Calculated properties

crystal	space group	case	method	remark	result	observed
rhombohedral Cd3ZnS4	R3m, #160	-	HISS	-	computed energy gap 2.7 eV	-
(100)-oriented orthorhombic InAl2NP2 surface	Imm2, #44	9.4 Å thick film	HSE12s	-	electron affinity (EA) 3.9 eV	-
tetragonal Y2Pd4CuGa3	P-4m2, #115	neutral antisite gallium on the copper sublattice, 40-atom simulation cell, with respect to the elemental phases	r2SCAN	-	E_form -0.7 eV	-
hexagonal Sn6GeO8	P6_3mc, #186	neutral oxygen vacancy (site 4 of 4), 30-atom simulation cell, with respect to the elemental phases	PBEsol	-	E_form 3.4 eV	-
tetragonal PrZnSbO	P4/nmm, #129	-	mTASK	-	largest atomic spin magnetic moment 1.884 Bohr magnetons	-
trigonal TiNbCo8Al2	P3m1, #156	neutral antisite titanium on the aluminum sublattice (next to 3 Al, 12 Co and 1 Ti), 36-atom simulation cell, with respect to the elemental phases	r2SCAN	doubtful	E_form -0.3 eV	-
orthorhombic WMoS4	Cmm2, #35	nanosheet, 3L	LDA	-	computed energy gap 1.1 eV	WMoS4 (alloy, P63/mmc): band gap = 2.2 eV (1 layer, 300 K, scanning tunnelling spectroscopy)
rhombohedral Y3ScO	R-3m, #166	nitrogen substitutional on oxygen, 1/7 substitution	PBEsol	-	substitutional energy 2.7 eV	-
hexagonal PtNi6Sn	P-6m2, #187	neutral interstitial oxygen, supercell of 24 atoms	HSE06	doubtful: the cells may be in different spin or electronic states, so their differences needn't come from the stated change	density of states within about 0.4 eV of the Fermi energy 0.294 states/eV per atom; spin polarisation near the Fermi level -12.38 %; cell spin magnetic moment 12.84 Bohr magnetons; largest atomic spin magnetic moment 0.879 Bohr magnetons	-
BaCu2P2	P4/nmm	neutral Ba vacancy, 30-atom cell	r2SCAN	-	density of states within about 0.4 eV of the Fermi energy 0.415 states/eV per atom	-
(101)-oriented tetragonal Mg4AgGa5 surface	P4/mmm, #123	11.9 Å thick film	PBEsol	-	density of states within about 0.2 eV of the Fermi energy 0.332 states/eV per atom	-
chalcopyrite copper indium ditelluride	-	cobalt substitutional on copper, 1/8 substitution	PBEsol	doubtful: the moment doesn't fit the electron count, so bands are partly filled on this k-mesh	cell spin magnetic moment 1.532 Bohr magnetons; largest atomic spin magnetic moment 1.340 Bohr magnetons	-
orthorhombic NbWTi2O8	Cmm2, #35	neutral oxygen vacancy (site 1 of 4), supercell of 24 atoms	r2SCAN+rVV10	-	density of states within about 0.4 eV of the Fermi energy 0.337 states/eV per atom	-
orthorhombic HgAuCu4Sb2S8	Amm2, #38	-	HSE06	-	computed energy gap 0.0 eV	-
CsKCl2F2	I4mm	Rb substituting for Cs, 1 in 5	HSE06	-	a 4.025 Å; cell parameter along the c axis 19.49 Å; average distance from the dopant site to its 5 nearest neighbors 2.806 Å; ΔV/V (per-atom volumes) -1.894 %	-
rhombohedral Cs2K2CdAs2	R-3m, #166	-	mBEEF	-	harmonic mean of the directional hole effective masses 1.630 m_e	-